DFT results

- Na2Ca2Ta3O10 (No. 139): r2SCAN meta-GGA theoretical density 6.21 g cm⁻³, E_compound − E_competing phases 73 meV per atom, E_coh per atom 6.42 eV/atom, N(E_F) 0.09 per eV per atom
- In3CrF6 (R-3): r2SCAN+U theoretical density 5.15 g cm⁻³, E_compound − E_competing phases 20 meV per atom
- YBiTe3 (R3m): r2SCAN+rVV10 net magnetization 0.0 μB/atom
- cubic spinel CdV2O4: r2SCAN meta-GGA tensile strain at maximum stress 28 %, theoretical tensile strength σ_max in the cubic [001] direction 28.4 GPa
- Sr2(O2)F2 (C2/m): HSE06+D3 calculated bandgap 5.5 eV
- MgRuO4 (No. 63): r2SCAN meta-GGA net magnetization 0.0 μB/atom
- AcTaO4 (No. 88): r2SCAN meta-GGA theoretical density 8.54 g cm⁻³, E_compound − E_competing phases 25 meV per atom, E_coh per atom 7.31 eV/atom
- BaEr2NiO5 (No. 71): r2SCAN+U formation energy per atom -3.2 eV/atom
- Na3YBr6 (No. 14): diffusion Monte Carlo on cohesion (with LDA's fixed nodes, against r2SCAN) DMC correction to the cohesive energy 0.11 eV/atom
- YSc2O4 (No. 63): r2SCAN meta-GGA theoretical density 4.86 g cm⁻³, E_compound − E_competing phases 32 meV per atom, E_coh per atom 7.01 eV/atom, N(E_F) 0.14 per eV per atom
- Mg2Sn (No. 189): r2SCAN meta-GGA formation energy per atom -0.2 eV/atom; vs experiment: Mg2Sn (Fm-3m): formation enthalpy -19.25 kcal/mol (298 K)
- GdNiO3 (Pnma): r2SCAN meta-GGA (remark: the magnetic order is undecided) net magnetization 1.6 μB/atom; vs experiment: saturation moment per atom 1.5 μB (powder, in a saturating field, 2 K, magnetization to 14 T)
- B20 RhSi (No. 198): r2SCAN meta-GGA volume per atom 13 A^3/atom; vs experiment: RhSi (P21/c): volume 13.04 Å³/atom (diffraction)
- PbZr2O2 (I4/mmm): HSE06 hybrid DFT calculated bandgap 0.0 eV
- CaIrO3 (No. 62): r2SCAN meta-GGA modulus of elasticity in shear 71 GPa, Young's modulus of elasticity 191 GPa
- Al2Te2Se (No. 44): HSE06 hybrid DFT calculated bandgap 2.8 eV
- Ba5Bi2O2 (P4/mmm): r2SCAN+rVV10, harmonic r2SCAN wavenumber of the lowest Γ-point optical phonon (negative when imaginary) 40 cm⁻¹, ω_max(Γ) (r2SCAN, no LO-TO splitting) 356 cm⁻¹, min. cell-doubling phonon freq. (r2SCAN, imaginary as negative) 15 cm⁻¹, max. imag. phonon freq. (r2SCAN, listed as negative, 0 if none) 0 cm⁻¹, maximum phonon frequency (r2SCAN) 356 cm⁻¹, mode-averaged phonon frequency ω_avg from the r2SCAN meta-GGA 112 cm⁻¹
- dolomite-type SrMg(CO3)2 (10-14) surface: r2SCAN meta-GGA ionization potential 6.3 eV
- BaCrF5 (No. 19): r2SCAN+U volume per atom 14 A^3/atom
- Ba2MnO4 (I4/mmm), double counting: following, kelvin: 600: r2SCAN+DMFT at 600 K magnetic-ion PDOS normalized to the total DOS at the poorer DMFT gap edge (0 when the gap is absent or determined by a wide band) 55 %
- MnCo6Al5 (010) surface (No. 65): r2SCAN meta-GGA WF 4.9 eV
- CsCl-type IrGa: r2SCAN meta-GGA volume per atom 14 A^3/atom; vs experiment: volume 13.55 Å³/atom (diffraction)
- Mn12Ge5 (I4/m): r2SCAN meta-GGA calculated bandgap 0.0 eV
- GeI2Cl2 (No. 15): r2SCAN+rVV10 theoretical density 3.65 g cm⁻³, E_compound − E_competing phases 15 meV per atom, E_coh per atom 2.63 eV/atom